Simulation summary

PET-OMat-S (machine-learned potential) predicts that ordered In0.5Al0.5P (space group P3m1, no. 156) has a mean atomic volume of 23.5 Å³ per atom.
LDA gives GeIn2O6Zn (space group P-6m2, no. 187) a mean atomic volume of 11.7 Å³ per atom.
r2SCAN predicts that HfNb2N (space group P4/nmm) has a mean atomic volume of 15.1 Å³ per atom.
SevenNet-0 (machine-learned potential) gives Ag5Al4 (space group P-1, no. 2) a mean atomic volume of 17.0 Å³ per atom.
LDA predicts that Al6CrTa (space group P4/mmm, no. 123) has a mean atomic volume of 14.5 Å³ per atom.
PBEsol gives FeNiPtSi3 (space group Pmm2, no. 25) a mean atomic volume of 13.5 Å³ per atom.
TPSS predicts that ordered In0.5Ga0.5N (space group Pmc21, no. 26) has a mean atomic volume of 13.7 Å³ per atom.
mBEEF predicts that AgO2Y (space group R-3m, no. 166) has a mean atomic volume of 16.7 Å³ per atom.
PBEsol predicts that CuFe4V4Zn3 (space group I4mm, no. 107) has a mean atomic volume of 11.9 Å³ per atom.
PET-OMat-S (machine-learned potential) gives Al3CoPtRu (space group P4mm, no. 99) (-3% (001) biaxial strain) a mean atomic volume of 12.9 Å³ per atom.
MACE-MPA-0 (machine-learned potential) gives Al5Co2Ni2Rh (space group P4/mmm, no. 123) a mean atomic volume of 12.2 Å³ per atom.
HSE06 predicts that AgLaO4Ti (space group P4/nmm, no. 129) (under an applied pressure of 9 GPa) has a mean atomic volume of 12.5 Å³ per atom. Experimentally, AgLaO4Ti (P4/nmm) at ambient pressure has a volume of 13.31 Å³/atom (diffraction).
PET-OMat-S (machine-learned potential) predicts that MoN5Zr4 (space group R-3m, no. 166) has a mean atomic volume of 11.7 Å³ per atom.
PET-OMat-S (machine-learned potential) predicts that Ag2CoSiTe4 (space group I-42m, no. 121) (+1.6% (001) biaxial strain) has a mean atomic volume of 29.9 Å³ per atom.
HSEsol gives Cs3Se4Ta (space group I-42m, no. 121) a mean atomic volume of 49.3 Å³ per atom.
SevenNet-0 (machine-learned potential) predicts that Ba5Cd5Zn (space group Amm2, no. 38) (+1% (001) biaxial strain) has a mean atomic volume of 36.9 Å³ per atom.
PBEsol gives MoRhW2 (space group R-3m, no. 166) a mean atomic volume of 15.2 Å³ per atom.
PBEsol predicts that Cd2N3Ta (space group C2/m, no. 12) (uniaxial [100] strain of +2.4%) has a mean atomic volume of 12.5 Å³ per atom.
PBEsol gives OSSb (space group I4/mmm, no. 139) (under an applied pressure of 2 GPa) a mean atomic volume of 16.6 Å³ per atom.
LDA gives Au2Cr (space group I4/mmm, no. 139) (uniaxial [001] strain of -1.2%) a mean atomic volume of 15.6 Å³ per atom.
PBEsol gives CoCu2Ni2 (space group I4mm, no. 107) a mean atomic volume of 10.7 Å³ per atom.
r2SCAN predicts that wurtzite-derived beryllium silicon nitride (-1% (010) biaxial strain) has a mean atomic volume of 8.2 Å³ per atom. Experimentally, unstrained BeSiN2 (Pna21) has a volume of 8.36 Å³/atom (diffraction).
PBEsol predicts that low-temperature monoclinic barium bismuthate (space group P21/c, no. 14) has a mean atomic volume of 16.4 Å³ per atom. Experiment gives it a volume of 16.36 Å³/atom (diffraction).
HISS+SOC predicts that Ag5Sc (space group C2/m, no. 12) has a mean atomic volume of 18.3 Å³ per atom.